Simulation summary

barium aluminum germanide (Ba2Al3Ge) in P-6m2, hexagonal; optB86b-vdW (remark: doubtful: it includes the strain energy of another functional's geometry); E_form: -0.39 eV/atom
Hg5SSe2Te2 in R3m, rhombohedral; rVV10; E_form: -0.07 eV/atom
intermetallic Ca2Pd2In in Immm, orthorhombic; optB88-vdW (remark: doubtful: it includes the strain energy of another functional's geometry); E_form: -0.76 eV/atom
barium lead strontium oxide (BaPb2SrO4) in P4/mmm, tetragonal; SevenNet-l3i5 (machine-learned potential); E_form: -1.76 eV/atom
NaK2F3 in I4/mmm; r²SCAN; E_form: -2.88 eV/atom
MgCd2ZnS4 in R3m; r²SCAN+D4 (remark: doubtful: it includes the strain energy of another functional's geometry); E_form: -1.07 eV/atom
Br4I3Cl in Imm2, orthorhombic; PET-OMAD-S+D3(BJ) (machine-learned potential); E_form: -0.46 eV/atom
Y2Ag in I4/mcm; HSE; E_form: -0.15 eV/atom
intermetallic SrPd2Pt2Ag in Imm2, orthorhombic; HSE; E_form: -0.48 eV/atom
intermetallic V2In3 in C2/m, monoclinic; LDA (remark: doubtful: it includes the strain energy of another functional's geometry); E_form: 0.13 eV/atom
Sc2AlC MAX phase; r²SCAN+rVV10; E_form: -0.56 eV/atom
Mg2TiSn in P4/mmm; GGA-PBEsol; E_form: -0.18 eV/atom
calcium cadmium zinc selenide (CaCdZn5Se7) in R3m, rhombohedral; GGA-PBEsol; E_form: -0.77 eV/atom
GeZr2C3 in P3m1, trigonal; r²SCAN; E_form: -0.09 eV/atom
Hf4Ge4Se3S in I4mm, tetragonal; GGA-PBEsol; E_form: -1.05 eV/atom
Au2AgSb2Sn in P-4m2, tetragonal; r²SCAN; E_form: 0.04 eV/atom
intermetallic Sc2CuAl in P4/mmm, tetragonal; AM05; E_form: -0.35 eV/atom
Ta2VN3 in P63/mmc; PET-MAD-S 1.6 (machine-learned potential); E_form: -1.13 eV/atom
Ga3Al2AsSb4 in Imm2, orthorhombic; GGA-PBEsol; E_form: -0.15 eV/atom
Hg3STeSe in P21, monoclinic; PET-MAD-S 1.6 (machine-learned potential); E_form: -0.22 eV/atom
In4Bi3SbS12 in Pm, monoclinic; r²SCAN+D3(BJ)-ATM; E_form: -0.67 eV/atom
PbBe7S5Se3 in P3m1, trigonal; PET-OMat-S+D3(BJ) (machine-learned potential); E_form: -0.86 eV/atom
orthorhombic Ta3N5; HSE; E_form: -1.15 eV/atom [expt.: formation enthalpy = -849.8 kJ/mol (powder, high-temperature oxide melt drop solution calorimetry)]
Ca2Au2AsSb in P3m1, trigonal; GGA-PBEsol; E_form: -0.84 eV/atom
LaYSc2Au4In4 in C2/m, monoclinic; GGA-PBEsol; E_form: -0.68 eV/atom
Ga7P5As2 in R3m; SevenNet-l3i5+D3(BJ) (machine-learned potential); E_form: -0.37 eV/atom
intermetallic Hf4AuZn in Cmmm, orthorhombic; GAM; E_form: -0.19 eV/atom
rubidium mercury indium selenide (RbHg2InSe4) in I222, orthorhombic; AM05; E_form: -0.55 eV/atom
intermetallic BaSr2Zn in P4mm, tetragonal; r²SCAN; E_form: -0.09 eV/atom
Ga4SnSb2Te in I-42m, tetragonal; HSE; E_form: -0.22 eV/atom
EuIr3B2 in P6/mmm; GGA-PBEsol; E_form: -0.60 eV/atom
MgBeSi2As4 in I-4, tetragonal; LDA; E_form: -0.21 eV/atom